First-principles data

Task: estimate the PBE0 result for Eu<sub>2</sub>O<sub>6</sub>S (space group C2/c).
Answer: formation energy -2.46 eV atom⁻¹

Task: estimate the r2SCAN+rVV10 result for Y2C electride (space group R-3m).
Answer: formation energy -0.43 eV atom⁻¹

Task: estimate the HSE06 hybrid DFT result for Heusler InTiPd<sub>2</sub>.
Answer: formation energy -0.70 eV atom⁻¹

Q: What does vdW-DF-cx give for tetragonal CsPb2Br5 (space group I4/mcm)?
A: The formation energy is -1.19 eV atom⁻¹.

Task: estimate the revPBE result for SnNiHf half-Heusler.
Answer: formation energy -0.59 eV atom⁻¹

Q: What does DFT (PBE) give for AgTlSe<sub>2</sub> (space group P-31m)?
A: The formation energy is 0.07 eV atom⁻¹.

Task: estimate the SCAN result for Heusler Pd2ZrAl (space group Fm-3m).
Answer: formation energy -0.93 eV atom⁻¹

Task: estimate the vdW-DF2 result for Ba2B6O9(OH)4 (space group P21).
Answer: formation energy -2.42 eV atom⁻¹

Q: What does r2SCAN+rVV10, corrected for spin-orbit coupling give for SnZrNi<sub>2</sub> (space group Fm-3m)?
A: The formation energy is -0.52 eV atom⁻¹.

Task: estimate the PBE0 result for AlB2-type LuB<sub>2</sub>.
Answer: formation energy -0.70 eV atom⁻¹

Task: estimate the HSE06 hybrid DFT result for Sn<sub>2</sub>K<sub>2</sub>S<sub>5</sub> (space group C2/c).
Answer: formation energy -0.84 eV atom⁻¹

Q: What does DFT (PBE) give for MnP-type NiSi?
A: The formation energy is -0.50 eV atom⁻¹.
As measured, it has a formation enthalpy of -20.6 kcal/mol (298 K).

Task: estimate the r2SCAN+rVV10, corrected for spin-orbit coupling result for chalcostibite CuSbS<sub>2</sub> (space group Pnma).
Answer: formation energy -0.32 eV atom⁻¹
In experiments on CuSbS2 (Pnma), the formation enthalpy is -119 kJ/mol (298 K, EMF).

Q: What does DFT (PBEsol) give for WCoBa<sub>2</sub>O<sub>6</sub> (space group Fm-3m)?
A: The formation energy is -2.39 eV atom⁻¹.

Task: estimate the B3LYP result for layered perovskite Sr2RuO4 (space group I4/mmm).
Answer: formation energy -2.34 eV atom⁻¹

Q: What does vdW-DF-cx give for NaBaP3O9 (space group P212121)?
A: The formation energy is -2.50 eV atom⁻¹.

Q: What does DFT-LDA give for tetragonal scheelite VBiO<sub>4</sub>?
A: The formation energy is -2.25 eV atom⁻¹.

Q: What does rVV10 give for AlTiNi<sub>2</sub> (space group Fm-3m)?
A: The formation energy is -0.62 eV atom⁻¹.

Task: estimate the r2SCAN+D3 result for orthorhombic Nb<sub>2</sub>Bi<sub>2</sub>SrO<sub>9</sub>.
Answer: formation energy -2.52 eV atom⁻¹

Task: estimate the HSE06 hybrid DFT result for thortveitite-type Mn<sub>2</sub>P<sub>2</sub>O<sub>7</sub>.
Answer: formation energy -2.32 eV atom⁻¹

Q: What does DFT (PBE) give for 1T-SnSe<sub>2</sub>?
A: The formation energy is -0.34 eV atom⁻¹.
Measurements on SnSe2 (P-3m1) find a formation enthalpy of -125 kJ/mol (298 K).

Task: estimate the revTPSS result for CeRhAs (space group Pnma).
Answer: formation energy -1.13 eV atom⁻¹

Task: estimate the optB86b-vdW result for KCN (space group Pmmn).
Answer: formation energy -0.36 eV atom⁻¹
In experiments on KCN (Fm-3m), the formation enthalpy is -113 kJ/mol (298 K).

Task: estimate the revPBE+D3 result for ZrIrSn (space group P-62c).
Answer: formation energy -0.80 eV atom⁻¹

Q: What does optB88-vdW give for bixbyite In<sub>2</sub>O<sub>3</sub>?
A: The formation energy is -1.77 eV atom⁻¹.
As measured, it has a formation enthalpy of -926 kJ/mol (C-M2O3 type, 298 K).

Q: What does RPBE give for corundum-type Ta<sub>2</sub>Mg<sub>4</sub>O<sub>9</sub>?
A: The formation energy is -2.66 eV atom⁻¹.

Task: estimate the revPBE result for Ca<sub>5</sub>B<sub>3</sub>O<sub>9</sub>F (space group Cm).
Answer: formation energy -2.86 eV atom⁻¹

Q: What does revTPSS give for cubic double perovskite WZnBa<sub>2</sub>O<sub>6</sub>?
A: The formation energy is -2.48 eV atom⁻¹.

Q: What does revTPSS give for NaMnF3 (space group Pnma)?
A: The formation energy is -2.48 eV atom⁻¹.

Task: estimate the BLYP result for L12 Pt<sub>3</sub>Y (space group Pm-3m).
Answer: formation energy -1.08 eV atom⁻¹
When Pt3Y (Pm-3m) is measured, the formation enthalpy is -347.6 kJ/mol (direct synthesis calorimetry).

Task: estimate the DFT-LDA result for USi3 (space group Pm-3m).
Answer: formation energy -0.40 eV atom⁻¹
In the lab, it shows a formation enthalpy of -31.6 kcal/mol (298 K).

Task: estimate the r2SCAN+D3 result for W<sub>2</sub>Na<sub>2</sub>O<sub>7</sub> (space group Cmce).
Answer: formation energy -2.34 eV atom⁻¹
In the lab, it shows a formation enthalpy of -2401 kJ/mol.